rock-salt BaS / GGA-PBE (remark: without LO-TO splitting) / top optical phonon: 137 cm⁻¹ [experiment: highest zone-centre phonon = 150 cm⁻¹ (infrared reflection TO mode)]
AsBiO6Sr2 (space group I4/m, No. 87) / MACE-MPA-0+D3(BJ) (machine-learned potential) (remark: without LO-TO splitting) / top optical phonon: 701 cm⁻¹
CuTa (space group Pm-3m, No. 221) / EAM (force field) (remark: without LO-TO splitting) / top optical phonon: 215 cm⁻¹
Ga (space group Cmce), -2.4% biaxial strain in the (001) plane / SevenNet-0 (machine-learned potential) (remark: doubtful: it relaxed to a cell whose proportions differ from the given one's by over 8%; without LO-TO splitting) / top optical phonon: 187 cm⁻¹ [experiment: unstrained Ga (Cmce): highest zone-centre phonon = 246 cm⁻¹ (Raman scattering)]
O4SiSn (space group Cmmm, No. 65), (001) in-plane biaxial strain of +3% / CHGNet 0.3.0 (machine-learned potential) (remark: without LO-TO splitting) / top optical phonon: 770 cm⁻¹
La4N2O3 (space group Pnnm, No. 58) / r²SCAN+D3(BJ)-ATM (remark: without LO-TO splitting) / top optical phonon: 590 cm⁻¹
GaTe, 2D slab, biaxial in-plane strain ε = +2% / PET-MAD-S 1.6 (machine-learned potential) (remark: without LO-TO splitting) / top optical phonon: 283 cm⁻¹
MgCd2Cu2HgO6 (space group Cm) / SevenNet-l3i5 (machine-learned potential) (remark: without LO-TO splitting) / top optical phonon: 484 cm⁻¹
GeSi3 (space group P-4m2) / GGA-PBEsol (remark: without LO-TO splitting) / top optical phonon: 488 cm⁻¹ [experiment: Si0.75Ge0.25 (diamond-type random alloy, Fd-3m): highest zone-centre phonon = 502 cm⁻¹ (film, 300 K, Raman scattering)]
S2Ta, 2D slab / DFT-LDA (remark: without LO-TO splitting) / top optical phonon: 380 cm⁻¹
FLi2 (space group P-3m1, No. 164), lattice parameters set to Ag2F values / PET-OMat-S (machine-learned potential) (remark: without LO-TO splitting) / top optical phonon: 544 cm⁻¹
CdTe, (111) in-plane biaxial strain of +2% / PET-MAD-S 1.6+D3(BJ) (machine-learned potential) (remark: without LO-TO splitting) / top optical phonon: 136 cm⁻¹ [experiment: unstrained CdTe (F-43m): highest zone-centre phonon = 141 cm⁻¹ (Raman scattering)]
HgSeTe2Zn2 (space group P3m1, No. 156), P = 2 GPa / CHGNet 0.3.0 (machine-learned potential) (remark: doubtful: it relaxed to a cell whose proportions differ from the given one's by over 8%; without LO-TO splitting) / top optical phonon: 171 cm⁻¹
D022 Al3Ti (space group I4/mmm, No. 139), P = 3 GPa / GGA-PBEsol (remark: without LO-TO splitting) / top optical phonon: 363 cm⁻¹
CuIn2 (space group Fm-3m, No. 225), ε = +1.6% along [001], all other strain components zero / PET-OMat-S (machine-learned potential) (remark: without LO-TO splitting) / top optical phonon: 137 cm⁻¹
InP, under biaxial strain of +2% in the (001) plane, other dimensions fixed / GGA-PBE (remark: without LO-TO splitting) / top optical phonon: 268 cm⁻¹ [experiment: unstrained InP (zinc blende, F-43m): highest zone-centre phonon = 305 cm⁻¹ (single crystal, 300 K, Raman scattering)]